First-principles data

crystal	space group	system	method	remark	result	experimental value
V9Ti2Re	Cmmm	(010) plane strained biaxially by +3%, remaining dimensions unchanged	r2SCAN meta-GGA	-	mean distance to the nearest neighbour 2.597 Å; shortest distance from V to its first shell of neighbours 2.508 Å; longest distance from V to its first shell of neighbours 3.293 Å	-
Cu3Au-type Mn3Ge	-	(001) biaxial strain, ε = -1%	HSEsol	-	density of states within about 0.2 eV of the Fermi level 0.611 states/eV per atom; spin polarisation near the Fermi level -59.20 %; largest spin moment on one atom 4.238 μB	unstrained Mn3Ge (Pm-3m): ordered moment = 0.87 μB (powder, for Mn, saturation magnetisation per Mn)
Ca3Ga2O6	I4/mmm	external pressure of 3 GPa	r2SCAN+D3(BJ)-ATM	-	lowest optical phonon at the zone centre (negative if imaginary) 97.25 cm⁻¹; mean electronic relative permittivity 3.707; long-wavelength refractive index (mean over directions) 1.925; birefringence (extraordinary less ordinary index) -0.038	-
Zn3HgW2O8	P1	-	r2SCAN meta-GGA	doubtful: the cell and its end members may not have kept one structure	energy of mixing from Zn2WO4 and Hg2WO4 in the C2/c structure -45.40 meV/atom	-